First-principles data

half-Heusler MgPtSn was studied in rVV10, where its bulk modulus B_0 equals 85 GPa.
tetragonal YLuTa2O8 (#82) was studied in DFT (r2SCAN), where its formation energy equals -3.56 eV atom⁻¹.
Within MACE-MPA-0 (machine-learned potential), orthorhombic Mg2PtSn (#36) (remark: without LO-TO splitting) is found to have a highest phonon wavenumber at q = 0 (without LO–TO splitting) of 249 cm-1.
Within PET-OMat-S (machine-learned potential), NdZnIn3 (I4mm) is found to have a bulk modulus B_0 of 53 GPa.
hexagonal VC (vanadium carbide) (#194) (initialized in the NiAs-type phase) was studied in DFT (PBEsol), where its ρ equals 5.693 g/cm3, its average nearest-neighbor distance equals 2.097 angstrom, its cell length a equals 2.884 angstrom, its lattice constant c equals 5.097 angstrom and its smallest separation between any vanadium atom and another atom equals 2.097 angstrom. Measurements on VC (face-centred cubic, Fm-3m) find a density of 5.77 g/cm³.
Within hybrid DFT (HSE06), layered perovskite strontium orthotitanate (+3% shear deformation between [110] and [001]) (remark: doubtful) is found to have a hole effective mass (harmonic mean over directions) of 1.456 mₑ.
Within DFT (r2SCAN), orthorhombic Mg2YIn3 (#65) is found to have a D(E) averaged from about 0.2 eV below to about 0.2 eV above E_F of 0.392 states/eV per atom.
Within B3LYP, cubic AgTaO3 (silver tantalate) (#221) is found to have a volume of 12.7 A^3/atom. Measurements on AgTaO3 (R3c) find a volume of 12.10 Å³/atom (diffraction).